Computed values

Task: estimate the PET-OMAD-S (machine-learned potential) result for Ca2Ge2Se3Te3 (Cm, monoclinic).
Answer: average volume per atom 28 Å³ per atom

Task: estimate the DFT (PBEsol) result for CuSi2N3 (Cmc2_1, orthorhombic).
Answer: average volume per atom 11 Å³ per atom

Q: What does Stillinger-Weber (force field) give for Hg2SSe (Pmc2_1, orthorhombic)?
A: The average volume per atom is 27 Å³ per atom.

Task: estimate the PET-OMat-S (machine-learned potential) result for rutile vanadium dioxide (P4_2/mnm, tetragonal).
Answer: average volume per atom 10 Å³ per atom
As measured, it has a volume of 9.77 Å³/atom (diffraction).

Q: What does PET-OMat-S (machine-learned potential) give for Cd2Zn3S3Se2 (R3m)?
A: The average volume per atom is 24 Å³ per atom.

Task: estimate the EAM (force field) result for Co2NiFe (P4/mmm, tetragonal).
Answer: average volume per atom 11 Å³ per atom

Q: What does DFT (PBEsol) give for fcc elemental silver?
A: The average volume per atom is 17 Å³ per atom.
Measurements on it find a volume of 17.05 Å³/atom (293 K, diffraction).

Q: What does DFT (PBEsol) give for NiAs-type iron(II) telluride?
A: The average volume per atom is 17 Å³ per atom.
In the lab, it shows a volume of 17.67 Å³/atom (diffraction).

Task: estimate the DFT (PBEsol) result for Ca2P (R-3m).
Answer: average volume per atom 34 Å³ per atom

Q: What does PW91 give for KYCdN2 (P-4m2, tetragonal)?
A: The average volume per atom is 23 Å³ per atom.

Q: What does PET-OMAD-S+D3(BJ) (machine-learned potential) give for tetragonal hafnia?
A: The average volume per atom is 11 Å³ per atom.
As measured, HfO2 (P21/c) has a volume of 11.53 Å³/atom (diffraction).

Q: What does PET-MAD-S 1.6+D3(BJ) (machine-learned potential) give for CsRb3PbCl6 (R-3c)?
A: The average volume per atom is 34 Å³ per atom.

Task: estimate the MACE-MPA-0 (machine-learned potential) result for In4AsP3 (P-43m, cubic).
Answer: average volume per atom 27 Å³ per atom

Q: What does DFT (PBEsol) give for RuCo2NiSi8 (Pmmm, orthorhombic)?
A: The average volume per atom is 13 Å³ per atom.

Q: What does rev-vdW-DF2 give for HSnPO3 (Cc)?
A: The average volume per atom is 14 Å³ per atom.
Experiment gives it a volume of 14.62 Å³/atom (295 K, diffraction).

Q: What does MACE-MPA-0 (machine-learned potential) give for SiGe3N4O2 (P1, triclinic)?
A: The average volume per atom is 14 Å³ per atom.